## tetragonal WNb₃ (P4/mmm), under biaxial strain of +1.6% in the (100) plane
GGA-PBEsol results
cell volume per atom: 17.1 Å³ per atom

## cubic ordered Na₀.₅Li₀.₅Mn₂S₄ (F4̄3m), under biaxial strain of -1% in the (110) plane
GGA-PBEsol results
cell volume per atom: 17.2 Å³ per atom

## rhombohedral GaP (R3̄m), under biaxial strain of -1.5% in the (0001) plane
GGA-PBE results
cell volume per atom: 20.6 Å³ per atom
observed: unstrained GaP (F-43m): volume 20.24 Å³/atom (diffraction)

## monoclinic NbO₂ (C2/m), under biaxial strain of +1.5% in the (001) plane
PET-OMAD-S (machine-learned potential) results
cell volume per atom: 13.6 Å³ per atom
observed: unstrained NbO2 (I41/a): volume 11.69 Å³/atom (diffraction)

## Hg2MgSTe2 (Imm2), -1% uniaxial strain along [100]
GGA-PBEsol results
cell volume per atom: 30.4 Å³ per atom

## orthorhombic Ni₄AuCuSn₂ (Amm2)
GGA-PBEsol results
cell volume per atom: 13.6 Å³ per atom

## Ta3S4 (C2/m), +1% uniaxial strain along [100]
PET-OMat-S (machine-learned potential) results
cell volume per atom: 17.6 Å³ per atom

## Cu2TeSe (P3m1)
DFT-LDA results
cell volume per atom: 20.3 Å³ per atom

## FePtPdNi (Pmmm)
GGA-PBE results
cell volume per atom: 13.7 Å³ per atom

## tetragonal ordered Ge₀.₂₅Si₀.₇₅O₂ (P4̄), under biaxial strain of +1% in the (001) plane
r²SCAN results
cell volume per atom: 15.3 Å³ per atom

## cubic GeTe (Fm-3m)
r2SCAN+rVV10 results
cell volume per atom: 26.3 Å³ per atom
observed: volume 27.16 Å³/atom (diffraction)

## trigonal ordered GaAs₀.₈₇₅P₀.₁₂₅ (P3m1)
PET-MAD-S 1.6+D3(BJ) (machine-learned potential) results
cell volume per atom: 22.1 Å³ per atom

## CdZnTe2 (P-4m2), -1.2% biaxial strain in the (110) plane
PET-OMat-S (machine-learned potential) results
cell volume per atom: 32.5 Å³ per atom

## monoclinic YSc₇N₈ (P2/m), under biaxial strain of -3% in the (001) plane
revPBE results
cell volume per atom: 11.5 Å³ per atom

## tetragonal La₂CuS₄ (I4/mmm)
GGA-PBEsol results
cell volume per atom: 21.0 Å³ per atom
observed: La2CuS4 (P21/c): volume 21.90 Å³/atom (diffraction)

## monoclinic ordered Sn₁.₅Ge₀.₅C (Cm)
rSCAN results
cell volume per atom: 19.6 Å³ per atom